Q: What does r²SCAN give for NbMoW5 (Cm) (-1.5% biaxial strain in the (001) plane)?
A: The density of states within about 0.2 eV of the Fermi level is 0.379 states/eV per atom, the energy relative to the unstrained cell is 10.76 meV/atom and the mean in-plane stress, positive in tension is -7.076 GPa.

Q: What does r2SCAN+rVV10 give for BiZnPd₅ (P4/mmm, tetragonal) (+3% biaxial strain parallel to (001), zero out-of-plane strain) (remark: doubtful)?
A: The density of states within about 0.2 eV of the Fermi level is 0.613 states/eV per atom.

Task: estimate the r2SCAN+SOC result for CuAu-type PtNi (+2.4% biaxial strain parallel to (100), zero out-of-plane strain).
Answer: density of states within about 0.2 eV of the Fermi level 1.070 states/eV per atom, largest spin moment on one atom 0.920 μB and largest orbital moment on one atom, in size 0.069 μB
In experiments on unstrained Ni0.5Pt0.5 (alloy, Fm-3m), the ordered moment is 0.28 μB (for Ni, magnetic diffuse neutron scattering).

Q: What does r²SCAN give for Pt₄Sr₂Si₃ (I4̄m2, tetragonal) (-3% biaxial strain parallel to (100), zero out-of-plane strain)?
A: The density of states within about 0.2 eV of the Fermi level is 0.544 states/eV per atom, the energy relative to the unstrained cell is 32.36 meV/atom and the mean in-plane stress, positive in tension is -9.470 GPa.